Calculated properties

Zr2TiSn2Se10 (P3m1) (uniaxial strain ε = -2.4% along [1-100]) was studied in DFT-LDA, where its theoretical band gap equals 0.0 eV.
perovskite Ti3AlN (uniaxial strain ε = +2.4% along [001]) was studied in PBEsol+DMFT, where its theoretical band gap equals 0.0 eV.
KMgCuS2 (P2/c) was studied in DD-PBE0, where its theoretical band gap equals 4.1 eV.
AgGa4AlSe8 (P-42m) was studied in MS2, where its theoretical band gap equals 0.9 eV.
Within HSE06+D3(BJ), phenanthrene (C14H10) (external pressure of 1.5 GPa) is found to have a theoretical band gap of 3.5 eV.
In the lab, unstrained VO2 (monoclinic) shows a band gap of 0.7 eV (semiconducting phase below 67 C). Within PBEsol+DMFT, rutile vanadium(IV) oxide (P42/mnm) (+0.75% [110]/[001] shear strain) is found to have a theoretical band gap of 0.0 eV.
Within HSE, molybdenum oxide tetrachloride (I4) is found to have a theoretical band gap of 2.2 eV.
Within WC, PbNiBiF (P4/nmm) (uniaxial [001] strain of +1.5%, laterally clamped) is found to have a theoretical band gap of 0.0 eV.
CrV2MoN4 (P3m1) (P3m1 atomic arrangement with 9% mixed pairs) was studied in DFT-LDA, where its theoretical band gap equals 0.0 eV.
Na3GaI4 (I4/mmm) was studied in HSE, where its theoretical band gap equals 2.8 eV.
titanium orthosilicate (Cmmm) was studied in GW (G0W0 from PBE), where its theoretical band gap equals 2.9 eV.
Experimentally, Sc2S3 (Fddd) has a band gap of 2.53 eV (powder, diffuse reflection spectroscopy). Within GGA-PBEsol, Sc2S3 (Fddd) is found to have a theoretical band gap of 0.8 eV.